Calculated properties

Within LDA, Ni1 Pt1 Si1 (F-43m) (at 10 GPa) is found to have an atomic volume of 13.3 Å³/atom.
Within PBE, a two-dimensional (2D) nanosheet of Bi1 Ge1 Sb1 Te4 (+2% uniaxial strain in its plane, at right angles to a shortest lattice vector) is found to have a calculated minimum direct band gap of 0.480 eV.
herzenbergite (tin monosulfide) (-3% biaxial strain in the (100) plane) was studied in rev-vdW-DF2, where its lattice parameter a equals 11.52 Å, its b-axis lattice constant equals 3.903 Å, its lattice constant c equals 4.188 Å, its D_calc equals 5.320 g/cm^3, its mean NN distance equals 2.653 Å and its minimum distance from Sn to its nearest neighbors equals 2.653 Å. Measurements on SnS (Pnma) find a = 11.2, b = 3.987, c = 4.334 Å (diffraction, on the paper's own axes). Measurements on unstrained SnS (orthorhombic, Pnma) find a density of 5.08 g/cm³.
Mo1 Ru1 (P-6m2) was studied in PBEsol, where its electronic DOS in a window of about ±0.2 eV centered on the Fermi energy equals 0.893 states/eV per atom and its Fermi velocity averaged over the Fermi surface equals 5.106 10⁵ m/s.
Within PBEsol, rock-salt lithium bromide (Fm-3m) is found to have an atomic volume of 19.8 Å³/atom. Measurements on LiBr (Fm-3m) find a volume of 20.81 Å³/atom (diffraction).
A two-dimensional (2D) nanosheet of Br1 I1 Nb1 O1 (-1.5% biaxial strain in its plane) was studied in rVV10 (remark: doubtful), where its valence band maximum below the vacuum level equals 5.51 eV.
C12 In1 Li1 (P6/mmm) was studied in PBE (remark: doubtful), where its atomic volume equals 13.9 Å³/atom.
Within LDA, face-centered cubic palladium is found to have an electronic DOS in a window of about ±0.2 eV centered on the Fermi energy of 2.041 states/eV per atom, a Fermi velocity averaged over the Fermi surface of 3.032 10⁵ m/s, a GH of 57.00 GPa, a Hill-averaged Young's modulus of 158.2 GPa, an elastic modulus C11 of 275.8 GPa and an elastic modulus C12 of 214.1 GPa. Experimentally, Pd (Fm-3m) has a shear modulus of 43 GPa (polycrystal, 298 K, coarse-grained, ultrasonic), a Young's modulus of 112 GPa (fcc, 298 K), a C11 of 227.1 GPa (single crystal, 300 K) and a C12 of 176 GPa (cubic, single crystal).
Within PBEsol, Th1 Zn2 (P6/mmm) is found to have an atomic volume of 20.7 Å³/atom. In experiments on it, the volume is 21.23 Å³/atom (diffraction).
Within PBE, Li4 O1 S3 Ti1 (Cmc2_1) is found to have an atomic volume of 16.8 Å³/atom.
Ge1 Se1 Sn1 Te1 (Pmc2_1) (-1% biaxial strain in the (100) plane) was studied in r2SCAN+rVV10, where its calculated minimum direct band gap equals 0.777 eV.
Within PBE+D3(BJ), S1 Se1 W1 (P-3m1) (P-3m1 order with 14% unlike pairs) is found to have a D_calc of 8.773 g/cm^3, a mean NN distance of 2.452 Å, a lattice parameter a of 3.216 Å and a lattice constant c of 24.93 Å.
ScAl3O6 (R3) was studied in r2SCAN, where its electron band mass equals 2.65 mₑ.
SiGe5N8 (Pm) (+1.5% uniaxial strain along [001], other dimensions held) was studied in PBEsol, where its strain energy Es equals 2.478 meV/atom and its σ (uniaxial, tension positive) equals 4.643 GPa.
Within PBEsol, Cd1 Ge1 O4 Zn1 (Imma) is found to have a lattice parameter a of 5.983 Å, a b-axis lattice constant of 6.080 Å, a lattice constant c of 8.899 Å, a D_calc of 6.451 g/cm^3, a mean NN distance of 1.966 Å and a minimum distance from O to its nearest neighbors of 1.879 Å.
Within PBE+D3, Al4 S1 Se2 Te1 (P3m1) is found to have a mh* (harmonic average over directions) of 0.316 mₑ.
B3 aluminum antimonide (+3% biaxial strain in the (001) plane) was studied in r2SCAN, where its atomic volume equals 30.4 Å³/atom. Measurements on unstrained AlSb (F-43m) find a volume of 28.86 Å³/atom (diffraction).
HfSnS2Se2 (P3m1) (-3% biaxial strain in the (0001) plane) was studied in PBEsol0, where its calculated minimum direct band gap equals 2.587 eV.
Ta2GaC MAX phase (P6_3/mmc) was studied in PBE, where its atomic volume equals 14.4 Å³/atom.
lanthanum yttrium oxide (LaYO3) (P3m1) (-0.5% biaxial strain in the (10-10) plane) was studied in PBEsol, where its atomic volume equals 14.6 Å³/atom.
Ga5 In1 N6 (Cm) (-1% biaxial strain in the (001) plane) was studied in LDA, where its calculated minimum direct band gap equals 1.357 eV.
Al2PAs (P-4m2) was studied in PBE+D3(BJ), where its lowest zone-center optical phonon frequency (negative if imaginary) equals 117.0 cm-1.
Within rigid-ion Morse (force field), Mg1 O2 Zn1 (Pm) (-0.5% biaxial strain in the (001) plane) is found to have an atomic volume of 9.2 Å³/atom.
Within PW91, GeBi4Te7 (P-3m1) is found to have a calculated VBM–CBM gap of 0.43 eV. In the lab, it shows a band gap of 0.21 eV (electrical resistivity).
NiAs-type chromium antimonide was studied in PBE (remark: without LO-TO splitting), where its highest Γ-point phonon frequency equals 267 cm-1.
As1 Ga3 Sb2 (P3m1) (-1.5% biaxial strain in the (0001) plane) was studied in MACE-MPA-0 (machine-learned potential), where its atomic volume equals 27.2 Å³/atom.
Within HSE06@PBE, Ge4 N8 Si1 Sn1 (Pm) (-1.6% uniaxial strain along [100]) is found to have a calculated VBM–CBM gap of 3.34 eV.
F7 Rb3 Ti1 (P4/mbm) (-1.5% uniaxial strain along [100]) was studied in PET-OMAD-S (machine-learned potential), where its strain energy Es equals 0.199 meV/atom and its σ (uniaxial, tension positive) equals -0.257 GPa.
Within PBE, Al1 Au1 O3 (C2/c) is found to have an atomic volume of 12.0 Å³/atom.
Al3 As1 P1 Sb1 (P3m1) was studied in PET-OMat-S (machine-learned potential), where its atomic volume equals 24.7 Å³/atom.
Within PBE+D3(BJ), Re1 S2 Se2 Sn1 (P3m1) (+0.5% biaxial strain in the (0001) plane) is found to have an atomic volume of 21.1 Å³/atom.
Within rev-vdW-DF2, Ag1 Bi1 Cl1 N1 (R3m) (at 1.5 GPa) is found to have a lattice parameter a of 3.610 Å, a lattice constant c of 20.34 Å, a D_calc of 7.952 g/cm^3, a mean NN distance of 2.503 Å, a minimum distance from Cl to its nearest neighbors of 2.694 Å and a longest Cl bond length in the first coordination shell of 2.694 Å.